According to r2SCAN+rVV10, C30H22Cl2N2O4Pt [P-1] has a cell volume per atom of 11 A^3/atom.
According to r2SCAN, Rb2YCu3F12 [C2] has a cell volume per atom of 16 A^3/atom.
According to r2SCAN, Li3Cr2HfS6 [C2/m] has a cell volume per atom of 17 A^3/atom.
According to r2SCAN+rVV10, Na2InSnCl5 [Cmc21] has a cell volume per atom of 28 A^3/atom.
At the r2SCAN level, HfPt12In3 [P4/mmm] shows a cell volume per atom of 16 A^3/atom.
At the r2SCAN level, La5Cu4As4O4Cl2 [I4/mmm] shows a cell volume per atom of 19 A^3/atom.
Measurements on SiC (R3m) find a volume of 10.36 Å³/atom (diffraction). According to r2SCAN, 84R-silicon carbide has a cell volume per atom of 10 A^3/atom.
At the r2SCAN+U level, V6O7F5 [P1] shows a cell volume per atom of 11 A^3/atom.
According to r2SCAN, La3Ir2Cu2Ge4 [Immm] has a cell volume per atom of 20 A^3/atom.
At the r2SCAN+rVV10 level, Tl3MgCl5 [I4/mcm] shows a cell volume per atom of 28 A^3/atom.
At the r2SCAN level, La2CuSbS5 [Cmc21] shows a cell volume per atom of 24 A^3/atom.
At the r2SCAN level, Sc4FePt3 [P4/mmm] shows a cell volume per atom of 17 A^3/atom.
At the r2SCAN+rVV10 level, C22H18Br2N2O8 [C2/m] shows a cell volume per atom of 10 A^3/atom.
At the r2SCAN+rVV10 level, TlCaPS4 [P21/m] shows a cell volume per atom of 24 A^3/atom.
According to r2SCAN, Zr5Ti5Sn6 [Amm2] has a cell volume per atom of 21 A^3/atom.
According to r2SCAN, MgRhZn2 [I4/mmm] has a cell volume per atom of 14 A^3/atom.